crystal  symmetry  system  experiment  method  remark  result
Heusler ZrCu2Al  #225  -  -  PBE  -  average DOS within approximately ±0.2 eV of the Fermi level 0.309 states/eV per atom; Fermi-surface average of v_F 7.268 10⁵ m/s
ordered In0.5Ga0.5N  #166  -  -  PBEsol  -  electron effective mass 0.28 m_0
barium silver sulfide (BaAg2S2)  #139  -  -  r2SCAN+rVV10  -  m_h* (harmonic average over directions) 0.953 m_0
potassium cadmium antimonide (K4CdSb2)  #166  -  -  PBEsol  -  lowest q = 0 optical phonon frequency ν_opt (minus sign if imaginary) 25.13 cm^-1
LiNO3 (lithium nitrate)  #167  -  -  HSE06@PBE  -  computed lowest direct bandgap 5.585 eV
scandium indium gallium nitride (ScInGaN3)  #156  -  -  PBEsol  -  lowest q = 0 optical phonon frequency ν_opt (minus sign if imaginary) 110.2 cm^-1; mean high-frequency relative permittivity 9.469; mean coefficient of linear thermal expansion at T = 300 K 10.62 ppm/K; CTE perpendicular to c at 300 K 10.56 ppm/K; CTE ∥ c at 300 K 10.75 ppm/K; macroscopic Grüneisen parameter at 300 K 2.142
rocksalt lithium iodide  -  -  formation enthalpy = -271.1 kJ/mol (NaCl type, 298 K)  PBEsol  -  enthalpy of formation -1.39 eV atom⁻¹
Li4H3I  Pm-3m  -  -  LDA  -  electron effective mass 0.62 m_0
tetragonal strontium molybdate(VI)  -  -  bulk modulus = 69.86 GPa (298 K, adiabatic, Hill average from single-crystal elastic constants, ultrasonic pulse)  PBEsol  -  bulk modulus B 72 GPa
intermetallic TiRuNiAl  #99  -  -  PBEsol  -  average DOS within approximately ±0.2 eV of the Fermi level 0.370 states/eV per atom; Fermi-surface average of v_F 3.706 10⁵ m/s; polycrystalline shear modulus in the Voigt-Reuss-Hill approximation 97.27 GPa; aggregate Young's modulus Y (VRH) 251.0 GPa; elastic constant C11 320.4 GPa; elastic constant C12 154.7 GPa
zincblende zinc telluride  -  (110) plane strained biaxially by -1%  unstrained ZnTe (F-43m): longitudinal speed of sound = 3.8 km/s (298 K); unstrained ZnTe (zinc blende, F-43m): Debye temperature = 215 K (effective value from Lamb-Mössbauer factor, 67Zn Mössbauer recoil-free fraction)  PBEsol  -  polycrystalline P-wave velocity 3.870 km s⁻¹; S-wave velocity of the polycrystalline material 2.042 km s⁻¹; θ_D from elastic constants 224.9 K
CsCl-type ScRu  -  (001) plane strained biaxially by -1%  -  PBEsol  doubtful: the k-mesh, or the interpolation on it, may be too coarse  phonon-induced electrical resistivity parallel to the basal plane at 300 K 7.907 uOhm cm; e-ph resistivity at 300 K (I ∥ c) 7.392 uOhm cm; e-ph coupling constant 0.430; conduction-electron mean free path at 300 K 9.527 nm
scheelite-type BaMoO4  I41/a  -  Debye temperature = 295 K (calorimetric, relaxation calorimetry at very low temperatures)  PBEsol  -  elastic constant C33 84.01 GPa; elastic constant C44 27.91 GPa; Poisson's ratio ν_H in the Hill approximation 0.325; polycrystalline P-wave velocity 4.389 km s⁻¹; S-wave velocity of the polycrystalline material 2.237 km s⁻¹; θ_D from elastic constants 294.1 K
cubic Laves phase Au2Pb  -  -  volume = 20.75 Å³/atom (diffraction)  PBE  -  atomic volume 22.2 A^3/atom
NbRuRhAl  P4mm  -  -  r2SCAN  -  enthalpy of formation -0.68 eV atom⁻¹
rutile SnO2  P42/mnm  -0.5% biaxial strain in the (001) plane  SnO2 (P42/mnm): band gap = 3.6 eV (n-type)  HSE03  -  computed lowest direct bandgap 2.543 eV
intermetallic Au2AgSn  #187  -  -  PBE  -  enthalpy of formation 0.08 eV atom⁻¹
hafnium zirconium carbide (Hf2ZrC3)  #139  -  -  PET-OMAD-S (machine-learned potential)  -  enthalpy of formation -0.98 eV atom⁻¹
Ta2RuCu  I4/mmm  -  -  r2SCAN  -  mean ρ_0 × λ over crystal directions 8.429 10⁻¹⁶ Ω m²; basal-plane ρλ 8.396 10⁻¹⁶ Ω m²; c-axis resistivity–mean free path product 8.495 10⁻¹⁶ Ω m²; Poisson's ratio ν_H in the Hill approximation 0.382
Zn2SO  #115  -  ZnO0.5S0.5 (alloy): band gap = 2.6 eV (films by pulsed laser deposition and ALD)  HSE06@PBE  -  computed energy band gap 1.78 eV
rocksalt hafnium(IV) carbide  -  -  -  PBEsol  -  atomic volume 12.2 A^3/atom
intermetallic TiRuAl  #107  -  -  r2SCAN  -  intraband plasma energy for polarisation parallel to the basal plane 2.367 eV; unscreened plasma frequency along c 2.213 eV; mean ρ_0 × λ over crystal directions 33.20 10⁻¹⁶ Ω m²; basal-plane ρλ 30.91 10⁻¹⁶ Ω m²; c-axis resistivity–mean free path product 39.00 10⁻¹⁶ Ω m²; Poisson's ratio ν_H in the Hill approximation 0.273
osbornite (titanium(III) nitride)  -  at 4.5 GPa  TiN (Fm-3m) at ambient pressure: volume = 9.49 Å³/atom (diffraction)  SevenNet-0 (machine-learned potential)  -  atomic volume 9.5 A^3/atom
NiCuAl2  P4/mmm  -  -  PBE  -  atomic volume 12.7 A^3/atom
HgZn2SSe2  #119  -  -  mBJ  -  computed lowest direct bandgap 1.650 eV
ThCr2Si2-type ScCo2Si2  -  -  -  LAK  -  average DOS within approximately ±0.2 eV of the Fermi level 0.361 states/eV per atom
zincblende beryllium monosulfide  -  at 6 GPa  -  PBE+D4  -  m_h* (harmonic average over directions) 0.447 m_0
zincblende gallium monoarsenide  #216  (001) plane strained biaxially by -4.5%  unstrained GaAs (F-43m): band gap = 1.43 eV (bulk)  HSE06@PBE  -  computed energy band gap 1.44 eV
Rb2O6IBr  #160  -  -  LDA  -  electron effective mass 0.52 m_0
ordered Sn0.25Si0.75O2  #71  -  -  LDA  -  enthalpy of formation -2.74 eV atom⁻¹
ordered CdTe0.25S0.75  #215  -  -  SCAN  -  alloy formation enthalpy from the F-43m parent compounds CdTe and CdS 33.75 meV atom⁻¹
TiTa2NbN4  I-4m2  -  -  r2SCAN+SOC  doubtful: it includes the strain energy of another functional's geometry  enthalpy of formation -1.27 eV atom⁻¹